DFT results

When CO$_{2}$ (R-3c) is calculated with HSE06+D3 (remark: without LO-TO splitting), the highest zone-center phonon frequency is 2469 cm⁻¹. Measurements on CO2 (alpha-CO2 (cubic), Pa-3) find a highest zone-centre phonon of 2344 cm⁻¹ (film, 65 K, infrared transmission spectroscopy).